DFT (PBE) run on AuCuSn2 [P-6m2], (11-20) surface, 8.6 Å film finished: computed electronic band gap = 0.00 eV
r2SCAN meta-GGA run on (010)-oriented Pt2NiCd surface [C2/m], 4.1 Å film finished: computed electronic band gap = 0.00 eV
r2SCAN meta-GGA run on wurtzite CdO [P63mc] finished: computed electronic band gap = 0.16 eV; vs measured: CdO (Fm-3m): band gap 0.8 eV
DFT (PBEsol) run on Mg2AuCd [Fm-3m], (110) surface, 7.1 Å film finished: computed electronic band gap = 0.00 eV
DFT (PBEsol) run on (11-20)-oriented MgZnO2 surface [P3m1], 6.5 Å film finished: computed electronic band gap = 2.25 eV; vs measured: MgZnO2 (alloy, P63mc): band gap 4.5 eV (film)
r2SCAN meta-GGA run on AlInGa2As4 [P-42m] finished: computed electronic band gap = 0.94 eV
MS2 run on KLiTaNbO6 [F-43m] finished: computed electronic band gap = 2.15 eV
HSEsol run on 1T-Sc2CCl2 [P-3m1] finished: computed electronic band gap = 1.60 eV
DFT (PBE) run on (110)-oriented FeCo2Ni2 surface [I4/mmm], 3.5 Å film finished: computed electronic band gap = 0.00 eV
HSE06@PBE run on stishovite (SiO2) [P42/mnm], (110) surface, 5.9 Å film finished: computed electronic band gap = 6.16 eV; vs measured: bulk SiO2 (P42/mnm): optical gap 8.75 eV (single crystal, 290 K, optical absorption threshold)
DFT (PBEsol) run on wolframite InTaO4 [P2/c], (010) surface, 11.6 Å film finished: computed electronic band gap = 3.12 eV
HSE06@PBE run on In5GaAl2As8 [Pm] finished: computed electronic band gap = 0.85 eV
HSE06 hybrid DFT run on (0001)-oriented 4H-Ge surface [P63/mmc], 13.3 Å film, hydrogen-capped finished: computed electronic band gap = 0.79 eV
DFT-LDA run on MnSb2F12 [P-1], atomically thin sheet, 2 layers finished: computed electronic band gap = 1.68 eV
r2SCAN meta-GGA run on (010)-oriented Al5GaSb6 surface [Cm], 13.2 Å film finished: computed electronic band gap = 0.94 eV
HSE06 hybrid DFT run on Mg2AsCl [R3m], (11-20) surface, 4.4 Å film finished: computed electronic band gap = 2.38 eV
revPBE run on Si7C [P-43m] finished: computed electronic band gap = 0.00 eV
PBEsol+D3 run on (11-20)-oriented Ga3P2As surface [P3m1], 7.8 Å film finished: computed electronic band gap = 1.05 eV
DFT (PBEsol) run on (11-20)-oriented Al2O3 surface [R-3], 4.8 Å film finished: computed electronic band gap = 3.51 eV; vs measured: bulk Al2O3 (phase not stated): band gap 8.8 eV (direct)
HSE03 run on BC2P [Pmm2] finished: computed electronic band gap = 0.77 eV
PBE+D3 run on rock-salt LiCl [Fm-3m], (110) surface, 16.1 Å film finished: computed electronic band gap = 5.24 eV; vs measured: bulk LiCl (rock salt, Fm-3m): band gap 9.4 eV (mostly low-temperature values)
DFT-LDA run on Zn2SeTe [P3m1], (11-20) surface, 6.1 Å film finished: computed electronic band gap = 2.04 eV; vs measured: bulk ZnSe0.5Te0.5 (alloy, F-43m): band gap 2.12 eV
DFT (PBE) run on Mg2Sb2Se5S, atomically thin sheet finished: computed electronic band gap = 1.00 eV
PBE0@PBE run on diamond cubic Si [Fd-3m] finished: computed electronic band gap = 1.76 eV; vs measured: band gap 1.12 eV (adamantine, 300 K)
HSE06@PBE run on Hf2SSe3 [C2/m], atomically thin sheet, 2 layers finished: computed electronic band gap = 1.32 eV; vs measured: bulk Hf2SSe3 (alloy, P-3m1): band gap 1.35 eV (300 K, optical absorption edge)
r2SCAN meta-GGA run on (110)-oriented MnCo3 surface [Pmmm], 8.1 Å film finished: computed electronic band gap = 0.00 eV
HSE06 hybrid DFT run on GaAlAsSb [Cm] finished: computed electronic band gap = 1.06 eV
PBE+rVV10L run on SnBiSbTe4 [R3m], sheet, 1 layer finished: computed electronic band gap = 0.69 eV
PBE+D3(BJ) run on GaAlS3 [Cm] finished: computed electronic band gap = 1.30 eV
DFT-LDA run on (11-20)-oriented CoNiCu2Al6 surface [P3m1], 4.0 Å film finished: computed electronic band gap = 0.00 eV
HSE06@PBE run on Rb2PdCl4 [P4/mmm] finished: computed electronic band gap = 3.29 eV
DFT-LDA run on (001)-oriented rock-salt AgCl surface, 5.4 Å film finished: computed electronic band gap = 1.14 eV; vs measured: bulk AgCl (Fm-3m): band gap 3.0 eV